Computed values

B2 AlNi | vdW-DF-cx | formation energy -0.7 eV/atom; vs experimental value: formation enthalpy = -28.3 kcal/mol (CsCl type, 298 K)
Ga5Gd3O12 (Ia-3d) | r2SCAN+D4 | bulk modulus 177 GPa; vs experimental value: bulk modulus = 172 GPa (garnet, single crystal, 298 K, from single-crystal stiffnesses)
cubic Sc2O3 (Ia-3) | vdW-DF3-opt2 | elastic constant C33 276 GPa | elastic constant C44 88.4 GPa | elastic constant C66 88.4 GPa
CdTm2S4 thiospinel | optB86b-vdW | lattice constant a 11.092 Å; vs experimental value: a = 11.1 Å (spinel)
GdMnO3 (Pnma) | revPBE | calculated least direct gap 0.25 eV
AlSb (F-43m) | vdW-DF3-opt2 | lattice constant a 6.187 Å; vs experimental value: a = 6.13 Å (single crystal, 300 K)
cubic MnKF3 | PBE0 | calculated least direct gap 5.96 eV
Cr2(SO4)3 (R-3) | revPBE | volume 13 Å³/atom; vs experimental value: volume = 12.30 Å³/atom (diffraction)
beta-MoAg2O4 | PBE0 | formation energy -1.2 eV/atom; vs experimental value: formation enthalpy = -200.5 kcal/mol, or -1.242 eV/atom (298 K)
tetragonal TiPbO3 (P4mm) | r2SCANh | calculated band gap 2.9 eV
LiBaF3 (Pm-3m) | HSEsol | lattice constant a 3.939 Å; vs experimental value: a = 3.992 Å (cubic inverse perovskite, powder, diffraction)
calcite-type GaBO3 | B3LYP | calculated band gap 6.2 eV